SnGa2Cd3O8 [Cm, #8], +2.4% (001) biaxial strain / SevenNet-0 (machine-learned potential) / volume: 13.6 Å³ per atom
ZnMgP2C2 [Pmm2, #25] / DFT (LDA) / volume: 16.1 Å³ per atom
AlB7N8 [Pmm2, #25], under 3 GPa / GFN1-xTB (tight binding) / volume: 9.0 Å³ per atom
Sn3Ge2Si [P3m1, #156] / GFN1-xTB (tight binding) / volume: 28.0 Å³ per atom
Zr2Pb2N3F3 [Pmmm, #47] / PET-OMat-S (machine-learned potential) / volume: 15.4 Å³ per atom
FeCo3 [Pm-3m, #221] / DFT-PBEsol / volume: 10.6 Å³ per atom
Ni2GeSi [Pmm2, #25], uniaxial strain ε = +0.8% along [100] / DFT-PBE / volume: 12.6 Å³ per atom
Au2ZnSnO4 [P-3m1] / DFT-PBEsol / volume: 13.9 Å³ per atom
L12 In3Sc / MACE-MPA-0 (machine-learned potential) / volume: 23.3 Å³ per atom [experiment: volume = 22.18 Å³/atom (diffraction)]
Nb3TaN4 [C2/m, #12] / DFT-PBEsol / volume: 10.5 Å³ per atom
CdBi2S4 [I-42d, #122] / DFT-PBE / volume: 27.0 Å³ per atom
VTi2WO8 [Pmmm, #47] / SevenNet-0 (machine-learned potential) (remark: doubtful: it relaxed to a cell whose proportions differ from the given one's by over 8%) / volume: 11.1 Å³ per atom
Nb2BiGe2Sb [P4mm, #99], +0.8% (100) biaxial strain / DFT-PBEsol / volume: 19.5 Å³ per atom
IrPt4Al7 [P2/m] / PET-OMAD-S (machine-learned potential) / volume: 16.9 Å³ per atom
Ru2YP2 [I4/mmm, #139], uniaxial strain ε = +2% along [001] / DFT-PBE / volume: 15.9 Å³ per atom
MoW3Gd9P [P63/mmc, #194] / PBE+U / volume: 25.7 Å³ per atom